First-principles data

Zn2Sn2C3 in R3m / PBEsol / volume: 14 Å³/atom
AgTl<sub>4</sub>MnF<sub>9</sub> in No. 26 / r²SCAN / magnetic moment: 0.2 μB/atom
CrAlBr6, sheet, on the lattice of CrFeBr6 / PBE / ionization potential: 6.6 eV
TiNbRu<sub>2</sub> in No. 123 / MS2 / density of states within about 0.2 eV of the Fermi level: 0.671 states/eV per atom / mean Fermi velocity: 3.777 10⁵ m/s
ScSbSTe<sub>2</sub> in No. 160 / WC / electron effective mass: 0.88 m_e
CaMnSe<sub>2</sub> in No. 141 / PBE / largest spin moment on one atom: 4.332 μB
CaGeMoO6 in P312, on the lattice of SrGeMoO6 / PET-MAD-S 1.6 (machine-learned potential) / bulk modulus: 84 GPa
Na<sub>2</sub>SnTeO<sub>6</sub> in No. 148 / PET-OMat-S+D3(BJ) (machine-learned potential) / volume: 12 Å³/atom [lab value: Na2SnTeO6 (P21/c): volume 11.35 Å³/atom (diffraction)]
ordered Cd<sub>0.5</sub>Zn<sub>0.5</sub>O in No. 8 / PBE / volume: 15 Å³/atom
KBiZr2O6 in Pmm2 / HSE06@PBE / calculated band gap: 4.8 eV
RuNiCl<sub>6</sub>, sheet, biaxially strained in plane by +0.5% / PBEsol (remark: without LO-TO splitting) / highest zone-center phonon: 330 cm-1
NaMgAs in No. 129, under uniaxial strain of -0.5% in the [100] direction / PBEsol (remark: doubtful) / mean electronic relative permittivity: 8.227 / long-wavelength refractive index (mean over directions): 2.868